Simulation summary

We ran DFT-LDA on cristobalite-type BPO4 in I-4 and found that its calculated lowest direct bandgap is 7.674 eV. When GeO4Zr in P-4m2 is calculated with DFT (PBEsol), the frequency of the lowest Γ-point optical mode (negative values denote imaginary frequencies) is -79.22 1/cm. When HfO4Zr in P-4m2 (+1% uniaxial strain along [110]) is calculated with GW (G0W0 from PBE), the calculated band gap is 5.81 eV. When CuPt-ordered AsGa2P is calculated with LAK (remark: doubtful: it includes the strain energy of another functional's geometry), the ΔE_f is -0.52 eV/atom. We ran r2SCAN meta-GGA on NbO4Y in Cmmm and found that its m_e* is 0.90 m_0. We ran rigid-ion Morse (force field) on Li8O6Ti in P63cm and found that its Hill-averaged shear modulus G_H is 37.56 GPa, its E_VRH is 100.5 GPa, its C11 is 144.9 GPa, its C12 is 83.06 GPa, its C13 is 75.52 GPa and its C33 is 173.8 GPa. When monoclinic NiO4W (spins ferromagnetic) is calculated with DFT-LDA (remark: doubtful: it includes the strain energy of another functional's geometry), the ΔE_f is -1.96 eV/atom. In experiments on NiO4W (P2/c), the formation enthalpy is -1130 kJ/mol, or -1.95 eV/atom (298 K, Kubaschewski's thermochemical tables). When GeSi in Pmma (-0.8% uniaxial strain along [001]) is calculated with GW (G0W0 from PBE), the calculated lowest direct bandgap is 1.052 eV. When ZrCrN2 in P-3m1 is calculated with DFT (PBE) (remark: not the ground state), the ΔE_f is -0.82 eV/atom. We ran WC on natroxalate (CNaO2) (+1% uniaxial strain along [010]) and found that its m_e* is 2.79 m_0. When a sheet of BiSbSeTe2 (+4.5% uniaxial strain in its plane, at right angles to a shortest lattice vector) is calculated with PBE0@PBE, the E_vac − E_CBM is 4.44 eV. When PdNi2 in C2/c (+1.6% biaxial strain in the (010) plane) is calculated with DFT (PBEsol), the total magnetic moment per atom is 0.59 μB per atom.